Simulation summary

alpha-SnSe | DFT-HSE06 | calculated band gap 0.9 eV [expt.: band gap = 0.88 eV (B29)]
tetragonal Nb₃Te₂ (I4/mmm, tetragonal) | vdW-DF-cx | calculated band gap 0.0 eV
trigonal TmCuSe₂ (P3m1, trigonal) | DFT-HSE06 (remark: 4f levels left out) | calculated band gap 2.0 eV
trigonal La₂Ga₆Al (P3̄m1, trigonal) | revTPSS | calculated band gap 0.0 eV
tetragonal CuMg₂GaS₄ (I4̄2m, tetragonal) | DFT-HSE06 | calculated band gap 3.0 eV
tetragonal K₂MgSnS₄ (I4̄, tetragonal) | DFT-HSE06 | calculated band gap 3.6 eV
orthorhombic Mg₂Pt₃In (Cmmm, orthorhombic) | DFT-r2SCAN | calculated band gap 0.0 eV
cubic TaSb (P2₁3, cubic) | DFT-r2SCAN | calculated band gap 0.0 eV
orthorhombic Sc₂SnTe₄ (Pnma, orthorhombic) | DFT-HSE06 | calculated band gap 1.1 eV
monoclinic Sc₄Se₂S₃ (C2/m, monoclinic) | DFT-r2SCAN | calculated band gap 0.0 eV
hexagonal Bi₂Ge₃O₉ (P6₃/m, hexagonal) | DD-RSH-CAM with spin-orbit coupling | calculated band gap 5.8 eV
orthorhombic Ca₃GeH₂ (Cmcm, orthorhombic) | DFT-HSE06 | calculated band gap 0.8 eV
rhombohedral Ni₂PdSi₄ (R3̄m, rhombohedral) | DFT-r2SCAN | calculated band gap 0.0 eV
monoclinic GaPSe₂S₂ (P2₁/c, monoclinic) | DFT-HSE06 | calculated band gap 2.5 eV
trigonal SrGe₄O₉ (P321, trigonal) | DFT-HSE06 | calculated band gap 5.2 eV
orthorhombic BaHgSe₂ (Pmc2₁, orthorhombic) | DFT-HSE06 | calculated band gap 1.6 eV [expt.: band gap = 1.56 eV (optical diffuse reflectance spectroscopy)]